DFT results

We ran HSE06 on LaYS₃ (lanthanum yttrium sulfide) (space group Pnma) and found that its calculated band-gap energy is 1.62 eV. Experimentally, LaYS3 (P21/m) has a band gap of 2.0 eV (at an unstated temperature).
When PuMgKCl₆ (space group P3̄1c) is calculated with r2SCAN+U, the calculated band-gap energy is 2.01 eV.
When BaAcAsTe (space group R3m) is calculated with HSE06, the calculated band-gap energy is 1.41 eV.
When Cs2CoO3 (space group Cmce) is calculated with HSE06, the calculated band-gap energy is 3.04 eV.
We ran HSE06 on MoY₂Ba₃O₉ (space group P3̄m1) and found that its calculated band-gap energy is 3.16 eV.
When NbCu₂EuSr₂O₈ (space group I4/mcm) is calculated with HSE06, the calculated band-gap energy is 2.60 eV.
When MgCa₃Br₂Cl₆ (space group C2/m) is calculated with HSE06, the calculated band-gap energy is 5.89 eV.
We ran HSE06 on Ga₃AsTeSe₂ (space group Cm) and found that its calculated band-gap energy is 0.92 eV.
When FeYF₆ (space group R3̄) is calculated with HSE06, the calculated band-gap energy is 5.61 eV.
We ran HSE06 on Ta₃O₇F (space group Cmmm) and found that its calculated band-gap energy is 3.77 eV.
We ran HSE06 on Mg2FeWO6 (space group P1) and found that its calculated band-gap energy is 2.25 eV.
We ran HSE06 on La5S4Br (space group R-3m) and found that its calculated band-gap energy is 0.00 eV.
We ran GW (G0W0 from r2SCAN) on BaMg2(AsO4)2 (space group R-3) and found that its calculated band-gap energy is 7.08 eV.
We ran r2SCAN on AlAu₆Sr₂Si (space group R3̄m) and found that its calculated band-gap energy is 0.00 eV.
When Os₆Pb₄O₁₉ (space group I23) is calculated with HSE06, the calculated band-gap energy is 0.99 eV.
When BaPbBe2F8 (space group C2/m) is calculated with HSE06, the calculated band-gap energy is 7.07 eV.
When Sc₂OBr₃ (space group C2/m) is calculated with HSE06, the calculated band-gap energy is 1.05 eV.
We ran HSE06 on HfAgBa₂S₅ (space group Cmc2₁) and found that its calculated band-gap energy is 0.00 eV.
We ran HSE06 on VCr₂Te₄ (space group C2/m) and found that its calculated band-gap energy is 0.00 eV.
When Cd₂SrRb₃Cl₉ (space group P3̄m1) is calculated with HSE06, the calculated band-gap energy is 4.65 eV.
We ran HSE06 on SrAgMnTe3 (space group P21/m) and found that its calculated band-gap energy is 0.00 eV.
When Ca₃N₄ (space group C2/m) is calculated with HSE06, the calculated band-gap energy is 0.41 eV.
We ran HSE06 on KZn₂BO₃Cl₂ (space group R32) and found that its calculated band-gap energy is 5.59 eV. Measurements on it find an optical gap of 6.39 eV (UV absorption).
When Rh₇Y₃Ge₄ (space group C2/m) is calculated with r2SCAN, the calculated band-gap energy is 0.00 eV.
When PaCaAsO₂ (space group I4mm) is calculated with HSE06, the calculated band-gap energy is 0.74 eV.
We ran HSE06 on C₈H₁₄N₄NiO₈ (space group C2/c) and found that its calculated band-gap energy is 4.68 eV.
When InPt₃Mg₂Ca₃ (space group Amm2) is calculated with r2SCAN, the calculated band-gap energy is 0.00 eV.
We ran r2SCAN on Pd₉V₂Sc (space group P4/mmm) and found that its calculated band-gap energy is 0.00 eV.
We ran HSE06 on FeCaSi (space group P4/nmm) and found that its calculated band-gap energy is 0.00 eV.
When Pb3O2(SO3) (space group Cmc21) is calculated with HSE06, the calculated band-gap energy is 3.69 eV.
When Cr₁₁NiS₁₆ (space group P1̄) is calculated with r2SCAN, the calculated band-gap energy is 0.00 eV.
We ran r2SCAN+U on FeLi₂F₅ (space group C2/c) and found that its calculated band-gap energy is 3.63 eV.